Computed values

B3 AlP, ε_biax = +2% in the (001) plane by PBE0 → calculated band gap 2.83 eV [experiment: unstrained AlP (F-43m): band gap 2.45 eV (300 K, indirect absorption edge)]
CdTe, +1.5% equibiaxial strain in (001), other strain components zero by WC → mean electron effective mass 0.05 electron masses [experiment: unstrained CdTe (F-43m): electron mass 0.11 m_e (298 K)]
Au5Cd [F-43m, cubic] by PET-OMat-S (machine-learned potential) → bulk modulus 109 GPa
KO3Ta [Pm-3m, cubic], ε_biax = -1.2% in the (001) plane by GW (G0W0 from PBE) → calculated band gap 3.44 eV [experiment: KO3Ta (Pm-3m): band gap 3.6 eV (n-type)]